{"formula": "rock-salt ZrN", "sg": "Fm-3m", "case": "C-for-N substitution, 1 out of 16", "xc": "r2SCAN meta-GGA", "lattice constant a [Å]": 4.596, "mean distance from the doped site to its 6 nearest neighbours [Å]": 2.281, "change in volume per atom [%]": 0.513}
{"formula": "YScAu2Ga2", "sg": "P-3m1", "xc": "HSE06 hybrid DFT", "density of states within about 0.2 eV of the Fermi level [states/eV per atom]": 0.282}
{"formula": "(10-10)-oriented CoSnF6 surface", "sg": "R-3", "case": "7.6 Å thick film", "xc": "HSE12", "magnetic moment [μB/atom]": 0.38}
{"formula": "CsRbAg2HfSe4", "sg": "P2", "case": "neutral missing Hf atom, supercell of 36 atoms", "xc": "r²SCAN+D3(BJ)", "net spin moment of the cell [μB]": 2, "largest spin moment on one atom [μB]": 0.320}
{"formula": "(101)-oriented TaNb9 surface", "sg": "P4/mmm", "case": "9.6 Å thick film", "xc": "r2SCAN meta-GGA", "surface energy [J/m2]": 2.50}
{"formula": "Mg3LaRh8", "sg": "Cm", "case": "neutral Mg-on-Rh antisite (site 4 of 4), pure-element reservoirs, 36-atom supercell", "xc": "SG4", "remark": "doubtful: it includes the strain energy of another functional's geometry", "formation energy [eV]": -0.36}
{"formula": "MgBe3Ge4P8", "sg": "C2", "xc": "MACE-MPA-0 (machine-learned potential)", "volume [Å³/atom]": 18.8}
{"formula": "(100)-oriented NdRu2Ge2 surface", "sg": "I4/mmm", "case": "8.4 Å thick film", "xc": "r2SCAN meta-GGA", "mean distance to the nearest neighbour [Å]": 2.569, "distance between the film's outermost nuclei [Å]": 6.545, "shortest distance between two atoms [Å]": 2.402}
{"formula": "(010)-oriented AgTl2CrCl6 surface", "sg": "C2/m", "case": "13.8 Å thick film", "xc": "DFT (PBEsol)", "largest spin moment on one atom [μB]": 2.720}
{"formula": "GaAl7P8", "sg": "P3m1", "case": "neutral Al-on-Ga antisite, pure-element reservoirs, 64-atom supercell", "xc": "N12", "remark": "doubtful: it includes the strain energy of another functional's geometry", "formation energy [eV]": -0.15}
{"formula": "FePS", "sg": "P21/c", "xc": "r²SCAN+rVV10", "computed widest gap near the Fermi level [eV]": 0.668, "computed gap between filled and empty levels [eV]": 0.668, "measured": "band gap 0.25 eV (arsenopyrite type, ceramic, thermal gap, from data above 500 K, resistivity versus temperature)"}
{"formula": "CaTiNbIr2", "sg": "I-4m2", "case": "Ba-for-Ca substitution, 1 out of 5", "xc": "r²SCAN+SOC", "remark": "doubtful: it includes the strain energy of another functional's geometry", "substitution energy [eV]": 1.02}
{"formula": "TaMo2", "sg": "P4/mmm", "case": "neutral missing Mo atom (next to 10 Mo and 4 Ta), supercell of 24 atoms", "xc": "HSE06 hybrid DFT", "density of states within about 0.4 eV of the Fermi level [states/eV per atom]": 0.559}
{"formula": "ThRuSi3", "sg": "I4mm", "xc": "DFT (PBEsol)", "density of states within about 0.4 eV of the Fermi level [states/eV per atom]": 0.393}
{"formula": "MgTi2FeIr2Ga2", "sg": "P-4m2", "case": "neutral Ti-on-Ir antisite (8-fold site), pure-element reservoirs, 32-atom supercell", "xc": "DFT (PBEsol)", "formation energy [eV]": 2.27}
{"formula": "LaMnO3", "sg": "R-3c", "xc": "HSE06 hybrid DFT", "remark": "doubtful: it includes the strain energy of another functional's geometry", "formation energy [eV/atom]": -2.76, "measured": "LaMnO3 (Pnma): formation enthalpy -1425 kJ/mol (298.15 K, experimental standard enthalpy)"}